Compound	Space group	expt.	Theory	Incompressibility [GPa]
CaAg₄Sb₂	R-3m	-	r2SCAN	59
Be₃GeS₅	C222₁	-	r2SCAN	72
tin(II) telluride	Pnma	SnTe (cubic, Fm-3m): bulk modulus 44.7 GPa (single crystal, 150 K, from single-crystal elastic constants)	r2SCAN	19
B2 ScIr	Pm-3m	-	PBEsol	185
Sc₄Ir₈Al₃Si	Pm-3m	-	r2SCAN	217
HgCd₂ZnSe₄	P-42m	-	r2SCAN+rVV10	57
MgAlF5	Immm	-	r2SCAN	110
scheelite-type yttrium orthovanadate	I4₁/a	bulk modulus 138 GPa (powder, high-pressure XRD)	r2SCAN+rVV10	160
Ba₅SrTe₂O₁₂	I4₁/a	-	r2SCAN+rVV10	94
CsRbPbSi	I4₁/a	-	r2SCAN	13
Nb5V4O12	Pmn21	-	r2SCAN+U	173
ScC	P-62m	-	r2SCAN	162